Simulation summary

G0W0 with the Bethe-Salpeter equation (from r²SCAN) run on hexagonal BeBaSiO4 (space group P63, no. 173) finished: lowest G₀W₀-BSE excitation energy at Q = 0 = 6.90 eV, computed Eb of the optical-gap exciton = 0.79 eV
r²SCAN run on orthorhombic Ga4ZnCoLu (space group Cmmm, no. 65) finished: volume per atom = 16.3 A^3/atom
r²SCAN run on rhombohedral HgK4As2 (space group R-3m, no. 166) finished: crystal density = 3.16 g/cc, energy above the convex hull of competing phases = -84 meV/atom, atomisation energy per atom = 1.94 eV per atom
r²SCAN run on TlBiOF2 (space group P21/m) finished: magnetic moment = 0.00 μB/atom
GGA-PBE run on hexagonal Ba3BO3As (space group P63/mmc, no. 194) finished: crystal density = 4.84 g/cc, energy above the convex hull of competing phases = -32 meV/atom, atomisation energy per atom = 5.33 eV per atom
r²SCAN run on trigonal OsRuSrO6 (space group P312, no. 149) finished: site magnetic moment (max.) = 1.31 μB, net magnetization = 0.00 T
r²SCAN run on trigonal Be2CaN2 (space group P-3m1, no. 164) finished: volume per atom = 9.1 A^3/atom [measured: Be2CaN2 (I4/mcm): volume 10.64 Å³/atom (diffraction)]
r²SCAN run on GdCo2Ni2B4 (space group P42mc) finished: site magnetic moment (max.) = 7.01 μB, net magnetization = 0.00 T, modulus of the electron spin polarization P(EF) = 0.0 %, energy of the lowest non-ferromagnetic order relative to the ferromagnetic state = -5 meV per magnetic atom
r²SCAN+rVV10 run on CsPbI3 (space group P-1) finished: volume per atom = 48.7 A^3/atom [measured: CsPbI3 (Pnma): volume 44.51 Å³/atom (295 K, diffraction)]
HSE run on tetragonal MgRbP (space group P4/nmm, no. 129) finished: computed smallest direct band-gap energy Eg,dir = 2.35 eV, crystal density = 2.91 g/cc, energy above the convex hull of competing phases = -103 meV/atom
r²SCAN+U run on tetragonal Mn2Rb3Cl7 (space group I4/mmm, no. 139) finished: computed electronic band gap = 4.72 eV
r²SCAN run on BeHfSe (space group R-3m), no spin finished: volume per atom = 19.4 A^3/atom
r²SCAN+U fit to orders, mean field run on trigonal VTiF6 (space group P312, no. 149) finished: mean-field estimate of the Curie point from Jij fitted to spin-configuration energies = 112 K
HSE run on NbNCl2 (space group P21/m) finished: computed smallest direct band-gap energy Eg,dir = 3.20 eV
GGA-PBE run on tetragonal Mg6SiSb2Te (space group P-4m2, no. 115) finished: volume per atom = 28.2 A^3/atom
r²SCAN run on rhombohedral Lu3O4Cl (space group R-3m, no. 166) finished: crystal density = 8.66 g/cc, energy above the convex hull of competing phases = 93 meV/atom, atomisation energy per atom = 6.80 eV per atom
HSEsol run on tetragonal cesium copper tribromide (space group I4/mcm, no. 140) finished: formation enthalpy = -1.04 eV per atom
GGA-PBE run on Ti3Pt (space group Pm-3n) finished: magnetic moment = 0.00 μB/atom
r²SCAN+rVV10 run on monoclinic CuKCl2 (space group C2/m, no. 12) finished: computed electronic band gap = 3.08 eV
r²SCAN+U run on Fe3TaO6 (space group P1) finished: formation enthalpy = -2.14 eV per atom
DFT (HSE06) run on CdVF4 (space group P21/c), start: HSE06 finished: bandgap of the HSE06 calculation used as input to G0W0 = 1.38 eV
r²SCAN run on hexagonal Pb3La5 (space group P63/mcm, no. 193) finished: volume per atom = 35.6 A^3/atom
PBE0 run on rhombohedral potassium vanadium trifluoride (space group R-3m, no. 166) finished: volume per atom = 14.8 A^3/atom [measured: KVF3 (Pm-3m): volume 14.10 Å³/atom (diffraction)]
r²SCAN run on cubic Na3KRb2As2 (space group Pn-3m, no. 224) finished: volume per atom = 28.3 A^3/atom
HSE run on tetragonal manganese selenide (space group P4/nmm, no. 129) finished: formation enthalpy = -1.00 eV per atom [measured: MnSe (α, Fm-3m): formation enthalpy -177.9 kJ/mol (298.15 K, evaluated from high-temperature and solubility data)]
r²SCAN+U run on monoclinic TaFeCa2O6 (space group P21/m, no. 11) finished: magnetic moment = 0.00 μB/atom
r²SCAN run on hexagonal Sn3Pd2RhLu3 (space group P-62m, no. 189) finished: formation enthalpy = -0.95 eV per atom
rev-vdW-DF2 run on orthorhombic Pt5S4I2 (space group Immm, no. 71) finished: formation enthalpy = -0.28 eV per atom
r²SCAN+rVV10 run on tetragonal NpAsTe (space group I4/mmm, no. 139) finished: crystal density = 9.47 g/cc, energy above the convex hull of competing phases = -84 meV/atom, atomisation energy per atom = 4.63 eV per atom, density of states at the Fermi energy = 0.40 per eV per atom
PBEsol+DMFT at 600 K with a fixed double counting, paramagnetic run on orthorhombic Co4MnTh (space group Cmmm, no. 65), double counting: fixed, kelvin: 600 finished: Eg (DMFT, paramagnetic) = 0.0 eV, largest PM-state long-lived site magnetic moment along one axis calculated with DMFT = 3.4 μB, largest DMFT instantaneous local moment m_inst along the spin quantisation axis = 3.61 μB
HSE run on monoclinic Al4GeO8 (space group C2/m, no. 12) finished: volume per atom = 9.9 A^3/atom
HSE run on KTlF4 (space group P3121) finished: volume per atom = 17.2 A^3/atom